Calculated properties

formula & space group & system & lab value & functional & remark & result \\
\hline
CrPd₁₄Ga & #123 & neutral palladium vacancy defect (Vac_Pd) (site 1 of 5), 32 atoms per supercell, pure elements as reference & - & GGA-PBEsol & - & formation enthalpy 1.48 eV \\
La₅NiTe₂ & #55 & (010) surface plane, slab thickness = 12.5 Å & - & HSE & - & work function 2.78 eV \\
UBC & #63 & (100) surface plane, slab thickness = 9.0 Å & - & HSE & - & work function 3.35 eV \\
CaAuGa6 & P4/mmm & Cd substituting for Au, 1 in 4 & - & GGA-PBEsol & - & energy of substitution 1.32 eV \\
Co₃PtCu₅ & #42 & - & - & EAM (force field) & - & aggregate shear-wave velocity V_S 2.313 km/s; Debye temperature from elastic wave velocities 341.6 K \\
In₄AsP₃S₄ & #8 & - & - & MACE-MPA-0 (machine-learned potential) & - & Debye temperature from elastic wave velocities 258.3 K \\
CuTiGe & I4/mmm & - & - & GGA-PBEsol & - & near-Fermi-level density of states (DOS, window half-width ≈ 0.2 eV) 0.367 states/eV per atom; isotropic shear modulus μ (Hill approximation) 82.20 GPa; Young's modulus (Voigt–Reuss–Hill average) 208.4 GPa; elastic constant C11 235.3 GPa; elastic constant C12 120.9 GPa; elastic constant C13 86.54 GPa \\
Sc₃NiGa₂Al₃ & #157 & copper-on-gallium substitution (Cu_Ga), site fraction 1/6 & - & HSE & - & near-Fermi-level density of states (DOS, window half-width ≈ 0.4 eV) 0.274 states/eV per atom \\
LiHAlPO5 & P-1 & Sb substituting for P, 1 in 4 & - & DD-RSH-CAM & - & computed largest gap near E_F 8.682 eV; computed HOMO-LUMO energy gap ΔE_HL 8.682 eV \\
TlCdZrF₇ & #63 & - & a = 6.784 Å (single crystal, single-crystal X-ray diffraction, on the paper's own axes) & r²SCAN & - & lattice constant a 6.833 Å; lattice parameter b 11.07 Å; unit-cell parameter c 8.510 Å \\
WTi₇Si₅Ge₃ & #6 & neutral germanium vacancy defect (Vac_Ge) (next to 2 Ge, 2 Si, 7 Ti and 1 W), cell size N_atoms = 32 & - & OFR2 & - & near-Fermi-level density of states (DOS, window half-width ≈ 0.4 eV) 0.691 states/eV per atom \\
ScRuIn & - & (10-10) film, about 11 Å thick (on the ordered crystal's own axes), with Cd for the outermost In & - & r²SCAN & - & computed E_gap 0.00 eV \\
AgZnGaSe₃ & #8 & neutral selenium antisite on the silver site (Se_Ag), 36 atoms per supercell, pure elements as reference & - & OFR2 & doubtful: it includes the strain energy of another functional's geometry & formation enthalpy 1.68 eV \\
TiTaNb₃ & #2 & neutral titanium antisite on the niobium site (Ti_Nb) (next to 4 Nb, 2 Ta and 2 Ti), 30 atoms per supercell, pure elements as reference & - & PET-OMAD-S (machine-learned potential) & - & formation enthalpy 0.11 eV \\
Ni2In3 & P-3m1 & Ti substituting for Ni, 1 in 12 & - & r²SCAN & doubtful & energy of substitution 1.01 eV \\
Ta₈Pd & #139 & (100) surface plane, slab thickness = 4.8 Å & - & MACE-MPA-0 (machine-learned potential) & - & specific surface energy 2.82 J/m^2 \\